First-principles data

* MnAs₂O₆ (P3̄1m): r²SCAN+U maximum local magnetic moment 4.34 Bohr magnetons, magnetisation μ_0M 0.00 T, energy of the lowest non-ferromagnetic order relative to the ferromagnetic state -4 meV per magnetic atom
* half-Heusler SnPdTi (F4̄3m), temperature: 300, mass of: Ti, mass: 88.9: Boltzmann equation in r²SCAN, with Ti's mass set to 88.9 coherence fraction κ_C/(κ_P + κ_C) at room temperature from r2SCAN BTE calculations with one element's mass modified 0.64 %, Γ_4ph/Γ_total of heat-carrying phonons at room temperature (r2SCAN, BTE, mass of one element changed) 4.2 %, phonon MFP at 50% κ_L accumulation at room temperature from the r2SCAN BTE with the atomic mass of one element modified 79.0 nm, κ_L along a at room temperature (BTE, r2SCAN, one element's mass modified) 12.46 W/m·K, r2SCAN lattice thermal conductivity κ_lat in the b direction at room temperature from the Boltzmann transport equation with one element's mass altered 12.46 W/m·K, κ_ph ∥ c (300 K, phonon BTE, DFT-r2SCAN, modified mass for one element) 12.46 W/m·K
* ZrO2 (Pca21): r2SCAN meta-GGA κ_L along a at room temperature (BTE, r2SCAN) 8.21 W/m·K, lattice thermal cond. κ_latt ∥ b (T = 300 K, r2SCAN, Boltzmann eq.) 7.78 W/m·K, κ_L along c at room temperature (r2SCAN-BTE) 9.73 W/m·K, κ-weighted median phonon MFP (r2SCAN, BTE, 300 K) 31.1 nm, isotopically pure average lattice thermal conductivity at room temperature (r2SCAN, BTE) 8.66 W/m·K, Γ_4ph/Γ_total of heat-carrying phonons at room temperature (r2SCAN, BTE) 2.6 %; vs observed: ZrO2 (phase not stated): thermal conductivity = 0.0195 W/(cm K) (ceramic, 298 K), thermal conductivity = 2 W/(m K) (typical value)
* In₅Mg₇ (C2/m): r2SCAN meta-GGA formation enthalpy -0.1 eV per atom
* Al₃CoO₆ (R3): r2SCAN meta-GGA average volume per atom 9 Å³/atom
* α-GeSe (Pnma): AMSET without the carriers' screening of phonons (r²SCAN's bands fitted to HSE06's, with spin-orbit coupling) fraction of electron scattering due to polar phonons in the pure crystal at 600 K 73 %, thermoelectric power factor (PF) anisotropy ratio, best/worst axis, with electron doping optimised for the best axis (AMSET, T = 600 K) 2.5, (S²σ)_max along the best-performing axis (n-type, T = 600 K, AMSET) 66.9 μW/(cm K²), AMSET n-type conductivity at 600 K for n = 10¹⁹ cm⁻³ 77 S/cm, electron mobility at n = 10¹⁹ cm⁻³ and 600 K (AMSET) 48 cm² V⁻¹ s⁻¹
* K3Ag3P2 (R-3m): a model fitted to full electron-phonon transport (PBEsol, on bands fitted to HSE06's, with spin-orbit coupling) p-type PF_max (averaged over directions, model fitted to full electron-phonon matrix elements) 8.0 μW/(cm K²)
* MgZr3Zn4 (I4/mmm): r²SCAN with the coupling to phonons Sommerfeld coefficient γ (r2SCAN, SOC-corrected where applicable) 8.45 mJ/(mol K²)
* orthorhombic calcium titanate (Pnma), (0 0 1) facet: r2SCAN meta-GGA VBM depth below vacuum 6.4 eV
* RuPSe (P2₁/c): HSE06, with r²SCAN's spin-orbit correction computed photodiode band gap 0.82 eV
* Fe₄MnZnO₈ (F4̄3m), temperature: 300, grain: 50, mass of: Zn, mass: 209.0: Boltzmann equation in r²SCAN+U, with Zn's mass set to 209 r2SCAN+U BTE mode-averaged phonon linewidth normalized by frequency at room temperature with mass substitution on one element 1.93 %, relative coherence contribution to the lattice thermal conductivity at room temperature (BTE, r2SCAN+U, mass of one element modified) 4.25 %, four-phonon scattering fraction for heat-carrying phonons at room temperature (BTE, r2SCAN+U, one element's mass changed) 4.4 %, Λ_50 at room temperature (phonon BTE, r2SCAN+U, mass of one element changed) 172.9 nm
* Al₄PtTb₂Ge₂ (I4/mmm): r2SCAN meta-GGA formation enthalpy -0.8 eV per atom
* InGeO₃ (P3̄1m): evGW0 computed energy band gap 3.7 eV
* InScTe₃ (R3m), temperature: 300, grain: 20: Boltzmann equation in r²SCAN+rVV10 orientation-averaged phonon thermal conductivity at room temperature from r²SCAN Boltzmann transport calculations 4.38 W/m·K, κ_lat along the lowest-conductivity axis (T = 300 K, BTE, r²SCAN) 1.46 W/m·K, highest-to-lowest directional ratio of lattice thermal conductivity κ_l at room temperature obtained by solving the BTE with r2SCAN force constants 3.99, average phonon linewidth-to-frequency ratio at room temperature from the Boltzmann transport equation with r2SCAN 1.23 %, wave-like tunneling fraction of the lattice thermal conductivity at room temperature from the Boltzmann transport equation with r2SCAN 0.91 %, r²SCAN κ_l,avg at room temperature and grain size d = 20 nm 1.48 W/m·K
* Y₅Sb₃ (P6₃/mcm): r2SCAN meta-GGA formation enthalpy -1.1 eV per atom; vs observed: formation enthalpy = -888.4 kJ/mol (powder, high-temperature direct synthesis calorimetry)
* Ti4AgCdC2 (P-6m2): r²SCAN, with independent particles 193 nm k value of the film 2.31, refractive index n of the film at 193 nm 1.58
* Zr6ON (P-31c), (11-22) surface: r2SCAN meta-GGA surface energy σ 1.8 J/m2
* Li2GeO3 (Cmc21), element: Li: r²SCAN, harmonic lowest Γ-point optical phonon frequency (r2SCAN, negative if imaginary) 155 1/cm, r2SCAN frequency of the highest-lying Γ phonon before the LO-TO correction 810 1/cm, minimum r2SCAN phonon frequency at cell-doubling zone-boundary points (negative if imaginary) 96 1/cm, frequency of the leading phonon instability in r²SCAN (negative, 0 if no mode is unstable) 0 1/cm, maximum phonon wavenumber at the r2SCAN level 903 1/cm, mode-averaged phonon frequency ω_avg from the r2SCAN meta-GGA 421 1/cm
* Ca3CdO4 (Cmmm): r²SCAN+rVV10 formation enthalpy -2.8 eV per atom
* Zn₂MgP₂ (P3̄m1): HSE06 hybrid DFT computed energy band gap 1.2 eV
* Co₃Ge₂ (Pmma): r²SCAN+DMFT at 600 K with a fixed double counting (remark: with mostly assumed scattering) paramagnetic DMFT electronic thermal conductivity at 600 K 21.2 W/m·K
* orthorhombic yttrium manganite (Pnma): HSE06 hybrid DFT computed E_g (direct) 2.89 eV, computed band gap including spin-orbit coupling 2.72 eV; vs observed: YMnO3 (P63cm): optical gap = 1.35 eV (powder, absorption edge); YMnO3 (hexagonal, P63cm): optical gap = 1.28 eV (single crystal, 298 K, absorption edge)
* Fe₁₂Ce₂P₇ (P6̄): r2SCAN meta-GGA (remark: the magnetic order is undecided) net magnetization 0.0 μB/atom
* monoclinic MoY₂O₆: r²SCAN0 ε_s 16